Calculations on Hg2Zn3Sn5P10 (space group Fdd2) with r2SCAN+rVV10 yield an average volume per atom of 23.4 A^3/atom.

Calculations on TiIBr (space group R3m) with HSE06+D3 yield a calculated VBM–CBM gap of 2.25 eV.

Experiment gives Fe2MgO4 (spinel, Fd-3m) a bulk modulus of 170.5 GPa (300 K, powder XRD equation of state). With r2SCAN+U, we obtain for Fe₂MgO₄ (space group R3̄m) a B_0 of 126 GPa.

With HSE06, we obtain for Al₅As₃S₃ (space group Pmc2₁) a calculated VBM–CBM gap of 3.19 eV.

With r2SCAN, we obtain for YIr2O6 (space group C2/m) an average volume per atom of 12.4 A^3/atom.

With r2SCAN, we obtain for Er3Zn4Si4 (space group P-6m2) (remark: 4f moments left out) a magnetization M of 0.00 Bohr magnetons per atom.

Calculations on Hf₄CaCN₄ (space group R3̄m) with PBEsol yield a calculated VBM–CBM gap of 0.00 eV.

Calculations on ReMo₃Si₈ (space group C2/m) with r2SCAN yield a B_0 of 225 GPa.

Calculations on Mo₁₇MnS₃₆ (space group Amm2) with r2SCAN+rVV10 yield an average volume per atom of 18.0 A^3/atom.

Calculations on SnNaP (112̄0) (space group R3m) with r2SCAN+rVV10 yield an IP of 3.98 eV.

Calculations on YZrGe2 (space group Pmn21) with r2SCAN yield a formation energy per atom of -0.90 eV per atom.

Calculations on PdSrF₆ (space group R3̄) with r2SCAN+rVV10 yield a theoretical density of 4.40 g cm⁻³, a formation energy ΔE_cp relative to the most competing phases of 58 meV/atom and a cohesive energy of 4.03 eV per atom.

With r2SCAN, we obtain for the (010) surface of Al2GeSe (space group Pna21) a specific surface energy of 0.66 J/m².

Measurements on AlAs (F-43m) find a cohesive energy of 3.78 eV per atom. Measurements on AlAs (zincblende, F-43m) find a density of 3.76 g/cm³. With r2SCAN+rVV10, we obtain for WZ AlAs a theoretical density of 3.72 g cm⁻³, a formation energy ΔE_cp relative to the most competing phases of 6 meV/atom and a cohesive energy of 4.00 eV per atom.

With r2SCAN, we obtain for Sc2Zr4Pb2C5 (space group P-3m1) (remark: the magnetic order is undecided) a magnetization M of 0.02 Bohr magnetons per atom.

Calculations on Y₇CaGe₈Te₂₄ (space group R3) with r2SCAN+rVV10 yield a shear modulus μ of 13 GPa and an elastic modulus of 34 GPa.

With r2SCAN, we obtain for Sr₂KSi₂PN₆ (space group P2₁/c) a theoretical density of 3.83 g cm⁻³ and a cohesive energy of 4.99 eV per atom.

With r2SCAN+rVV10, we obtain for Hg2Zn2TeSe3 (space group C2) an average volume per atom of 26.8 A^3/atom.

With r2SCAN+rVV10, we obtain for Zn5Te4S (space group Imm2) a magnetization M of 0.00 Bohr magnetons per atom.

Calculations on In₃Sc₈Ca₃S₁₆ (space group P6₃/mmc) with r2SCAN+rVV10 yield a calculated VBM–CBM gap of 0.00 eV.

Calculations on Zn₇Cu₄PdRh₄Ge₂ (space group P4/mmm) with r2SCAN+rVV10 yield an average volume per atom of 13.0 A^3/atom.

With r2SCAN+rVV10, we obtain for PdSi₄Se₈ (space group P4̄) a magnetization M of 0.00 Bohr magnetons per atom.

With HSEsol, we obtain for AlGaAg₂Se₄ (space group I4̄) an average volume per atom of 24.1 A^3/atom.

With r2SCAN, we obtain for Ti₄Si₆SeS (space group Amm2) a shear modulus μ of 100 GPa and an elastic modulus of 238 GPa.